1. orthorhombic WTi₃N₄ (tungsten titanium nitride) (Cmm2): HSE06 volume 9.7 A^3/atom
2. B1 zinc monoxide, +1% uniaxial strain along [001]: rigid-ion Morse (force field) volume 9.1 A^3/atom; vs experiment: unstrained ZnO (P63mc): volume = 11.90 Å³/atom (293 K, diffraction)